DFT results

Crystal	Space group	System	Method	Remark	Result	measured
monoclinic TiNi3Si2	C2/m	on the lattice of ZrNi3Si2	r2SCAN	-	density of states within about 0.4 eV of the Fermi level 0.655 states/eV per atom	-
cubic Tl2SnCl6	Fm-3m	+0.75% biaxial strain in the (001) plane	PBEsol	-	lowest optical phonon at the zone centre (negative if imaginary) -30.45 cm⁻¹; mean electronic relative permittivity 4.023; long-wavelength refractive index (mean over directions) 2.006	unstrained Tl2SnCl6 (Fm-3m): refractive index = 1.886 (powder, at 589 nm, grain immersion in white light)
hexagonal RuN3O3Br	P63mc	-	r2SCAN+D3(BJ)	-	formation energy -0.16 eV/atom	-
Zr3Pt4Ge4	Immm	-	r2SCAN	-	formation energy -0.89 eV/atom	-
Mo4Se6TeS	P1	-	rVV10	-	density of states within about 0.4 eV of the Fermi level 0.337 states/eV per atom	-
cubic TlYbF3	Pm-3m	on the lattice of CsYbF3	PBEsol	-	onset of strong absorption (10 per μm) 4.537 eV; reflectance at 589 nm 8.946 %; refractive index at 589 nm 1.853; extinction coefficient at 589 nm 0.000; refractive index at 193 nm 2.068; extinction coefficient at 193 nm 0.940	-
monoclinic CaTl2I4	C2/m	-	PBEsol	-	electron effective mass 0.41 m_e	-
Mg4ZnS5	R-3m	-	PBEsol	-	bulk modulus 83 GPa	-
rhombohedral KRuO3	R-3	+3% biaxial strain in the (0001) plane	LDA	doubtful: the average over energy may be far from the value at the Fermi level itself, and can even change the other way	density of states within about 0.2 eV of the Fermi level 0.541 states/eV per atom	-
BaZrPbO5	C2/c	-	r2SCAN	-	onset of strong absorption (10 per μm) 2.599 eV; reflectance at 589 nm 18.10 %; refractive index at 589 nm 2.474; refractive index at 193 nm 2.140; extinction coefficient at 193 nm 1.124	-
MoAg	Pmma	-	TPSS	-	density of states within about 0.2 eV of the Fermi level 0.842 states/eV per atom; mean Fermi velocity 3.776 10⁵ m/s	-
trigonal Sr3Ga3Ge2TaO14	P321	+1% biaxial strain in the (0001) plane	HSE06	-	lattice constant a 8.502 Å; lattice constant c 5.081 Å; density 5.337 g/cm³; mean distance to the nearest neighbour 1.893 Å; shortest distance from Ge to its first shell of neighbours 1.711 Å; longest distance from Ge to its first shell of neighbours 1.768 Å	-
BaCaPH	P63mc	-	HSE06	-	computed smallest direct gap 2.534 eV; hole mass (harmonic mean over directions) 1.630 m_e	-
trigonal AgInS2	P3m1	-	r2SCAN	-	volume 24.8 Å³/atom	AgInS2 (R-3m): volume = 19.76 Å³/atom (diffraction)
triclinic C12H10P2Te2	P1	at 6 GPa	rVV10	-	volume 10.4 Å³/atom	-
orthorhombic MgNi2O4	Cmcm	-	MS-PBEl	-	magnetic moment 0.29 μB/atom	-